HSE06@PBE predicts that ordered W0.5Mo0.5S2 (space group No. 59) has a theoretical band gap of 1.30 eV. When W0.5Mo0.5S2 (alloy, P63/mmc) is measured, the band gap is 1.4 eV (photoluminescence at ambient conditions).